Calculated properties

We ran DFT-r2SCAN on Lu2PbC (lutetium lead carbide) in P63/mmc and found that its intrinsic resistivity at 300 K is 39.4 μΩ cm.

When AcAlGe2 in P-3m1 is calculated with DFT-PBEsol, the intrinsic resistivity at 300 K is 54.5 μΩ cm.

We ran DFT-PBEsol on intermetallic CsAuZn in P4/nmm and found that its intrinsic resistivity at 300 K is 36.2 μΩ cm.

We ran DFT-r2SCAN on intermetallic CaNiGa2 in Cmcm and found that its intrinsic resistivity at 300 K is 17.8 μΩ cm.

We ran DFT-PBEsol on TiP (titanium phosphide) in P63/mmc and found that its intrinsic resistivity at 300 K is 23.4 μΩ cm.

We ran DFT-r2SCAN on Ta2TcMn in Fm-3m and found that its intrinsic resistivity at 300 K is 5.2 μΩ cm.

When intermetallic MoAl5 in R32 is calculated with DFT-PBEsol, the intrinsic resistivity at 300 K is 19.6 μΩ cm.

When NiCuSb2 (nickel copper antimonide) in P-3m1 is calculated with DFT-r2SCAN, the intrinsic resistivity at 300 K is 9.2 μΩ cm.

When Li2IrGa in F-43m is calculated with DFT-r2SCAN, the intrinsic resistivity at 300 K is 7.0 μΩ cm.

When intermetallic ReGa4 in Im-3m is calculated with DFT-PBEsol, the intrinsic resistivity at 300 K is 54.9 μΩ cm.

When intermetallic Pd2Be in I4/mmm is calculated with DFT-r2SCAN, the intrinsic resistivity at 300 K is 3.4 μΩ cm.

When intermetallic Th3NiGa2Al3 in P-62m is calculated with DFT-r2SCAN, the intrinsic resistivity at 300 K is 66.8 μΩ cm.

We ran DFT-r2SCAN on intermetallic Pt2Al3 in P-3m1 and found that its intrinsic resistivity at 300 K is 6.0 μΩ cm.

We ran DFT-r2SCAN on IrTe2 (iridium telluride) in C2/m and found that its intrinsic resistivity at 300 K is 30.1 μΩ cm. When it is measured, the resistivity is 120 μΩ cm (polycrystal, 300 K, PPMS resistivity).

We ran DFT-r2SCAN on B2 YMg and found that its intrinsic resistivity at 300 K is 30.9 μΩ cm.

When intermetallic BaZn2SnBi in P4/nmm is calculated with DFT-r2SCAN, the intrinsic resistivity at 300 K is 31.8 μΩ cm.

We ran DFT-r2SCAN on intermetallic IrPtCuBe in P4/nmm and found that its intrinsic resistivity at 300 K is 10.6 μΩ cm.

When Pt4Cd2Si (platinum cadmium silicide) in P4/mmm is calculated with DFT-r2SCAN, the intrinsic resistivity at 300 K is 6.1 μΩ cm.

We ran DFT-r2SCAN on LaThBeSi3 (lanthanum thorium beryllium silicide) in Imm2 and found that its intrinsic resistivity at 300 K is 17.9 μΩ cm.

We ran DFT-r2SCAN on LiAg2 in I4/mmm and found that its intrinsic resistivity at 300 K is 4.4 μΩ cm.

When intermetallic LiIn2 in Cmcm is calculated with DFT-PBEsol, the intrinsic resistivity at 300 K is 29.6 μΩ cm.

We ran DFT-PBEsol on CaNiH3 (calcium nickel hydride) in Pm-3m and found that its intrinsic resistivity at 300 K is 2.6 μΩ cm.

We ran DFT-PBEsol on Li2PdF in R-3m and found that its intrinsic resistivity at 300 K is 5.9 μΩ cm.

We ran DFT-PBEsol on intermetallic Nb2MoAu2 in I4/mmm and found that its intrinsic resistivity at 300 K is 30.8 μΩ cm.

When Nb2SnSb3 (niobium tin antimonide) in Fmm2 is calculated with DFT-PBEsol, the intrinsic resistivity at 300 K is 45.1 μΩ cm.

We ran DFT-PBEsol on TaH2 (tantalum hydride) in P63mc and found that its intrinsic resistivity at 300 K is 14.4 μΩ cm.

When intermetallic SrMg2Pt2 in I4/mmm is calculated with DFT-r2SCAN, the intrinsic resistivity at 300 K is 7.8 μΩ cm.

We ran DFT-r2SCAN on intermetallic ThIrGa in P-62m and found that its intrinsic resistivity at 300 K is 52.5 μΩ cm.

We ran DFT-r2SCAN on Th2BiSb in P4/mmm and found that its intrinsic resistivity at 300 K is 27.0 μΩ cm.

When Zr3CN2 in I4/mmm is calculated with DFT-PBEsol, the intrinsic resistivity at 300 K is 12.9 μΩ cm.

We ran DFT-PBEsol on half-Heusler MgPdSb and found that its intrinsic resistivity at 300 K is 10.0 μΩ cm.

When intermetallic LiMgHg2 in Fm-3m is calculated with DFT-r2SCAN, the intrinsic resistivity at 300 K is 9.2 μΩ cm.